Calculated properties

Sn$_4$CGe$_3$ (P3m1, no. 156) / DFT-PBEsol / calculated VBM–CBM gap: 0.00 eV
Ba2SrMoO6 (Fm-3m) / DD-r2SCANH / calculated VBM–CBM gap: 4.23 eV
SnSi$_2$Ge$_3$ (Cm, no. 8) / LC-ωPBE / calculated VBM–CBM gap: 4.99 eV
TiW2CN2 (Cm) / DFT (r2SCAN) / calculated VBM–CBM gap: 0.00 eV
CuPt-ordered In$_{0.5}$Al$_{0.5}$P (R3m, no. 160), ε = +2% along [0001], all other strain components zero / hybrid DFT (HSE06) / calculated VBM–CBM gap: 1.99 eV; vs experiment: In0.5Al0.5P (zincblende random alloy, F-43m): smallest direct gap 2.6 eV (film, low-temperature optical absorption)
HgYOSe (C2, no. 5) / hybrid DFT (HSE06) / calculated VBM–CBM gap: 2.10 eV
Rb$_2$SeCl$_4$Br$_2$ (I4/mmm, no. 139) / DD-PBE0 / calculated VBM–CBM gap: 3.58 eV
Hf$_2$CoP (Amm2, no. 38) / HISS / calculated VBM–CBM gap: 0.00 eV
α-N (Pa-3) / TASK / calculated VBM–CBM gap: 8.72 eV; vs experiment: N2 (Pa-3): optical gap 8.5 eV (film, 6 K, VUV absorption)
Rb$_2$CaCl$_2$Br$_2$ (I4/mmm, no. 139) / rSCAN / calculated VBM–CBM gap: 4.99 eV
ScCo$_4$Zn (F$\bar{4}$3m, no. 216), +3% strain applied along the [111] axis / DFT-PBEsol / calculated VBM–CBM gap: 0.00 eV
Na$_4$BaP$_2$ (R$\bar{3}$m, no. 166), in the Na$_4$RaP$_2$ lattice / hybrid DFT (HSE06) / calculated VBM–CBM gap: 1.44 eV
PbP (P$\bar{3}$m1, no. 164) / r2SCAN+D3(BJ) / calculated VBM–CBM gap: 0.00 eV
cubic BAs (F$\bar{4}$3m, no. 216), at 6 GPa / GFN1-xTB (tight binding) / calculated VBM–CBM gap: 1.17 eV; vs experiment: BAs (zincblende, F-43m) at ambient pressure: band gap 1.83 eV (single crystal, UV-Vis transmission)
CaIn$_2$PbCl$_6$ (R3, no. 146) / vdW-DF / calculated VBM–CBM gap: 3.54 eV
ordered InTe$_{0.5}$S$_{0.5}$ (Pmn2$_1$, no. 31), ε = +2% along [001], all other strain components zero / B3LYP / calculated VBM–CBM gap: 2.04 eV
MgCu$_2$Al$_3$ (P4/mmm, no. 123) / hybrid DFT (HSE06) / calculated VBM–CBM gap: 0.00 eV
Na$_2$Ga$_2$O$_2$SSe (Pm, no. 6), +2% biaxial strain in (001), no Poisson relaxation / DFT-PBEsol / calculated VBM–CBM gap: 2.23 eV
Ir$_2$RhAl$_3$ (Cmmm, no. 65), +1% biaxial strain parallel to (001) / DFT (LDA) / calculated VBM–CBM gap: 0.00 eV
TaZr$_2$S$_6$ (P$\bar{3}$m1, no. 164), in the TaZr$_2$Se$_6$ lattice / r2SCAN+rVV10 / calculated VBM–CBM gap: 0.00 eV
In$_3$P$_2$As (Pmn2$_1$, no. 31) / SOGGA11-X / calculated VBM–CBM gap: 2.58 eV
Sr$_2$PdAgP$_2$ (P$\bar{6}$m2, no. 187) / r2SCAN-L / calculated VBM–CBM gap: 0.00 eV
WN (P6$_3$/mmc, no. 194) / HISS / calculated VBM–CBM gap: 0.00 eV
CsRbPdH$_4$ (Pmmm, no. 47) / DFT (r2SCAN) / calculated VBM–CBM gap: 2.14 eV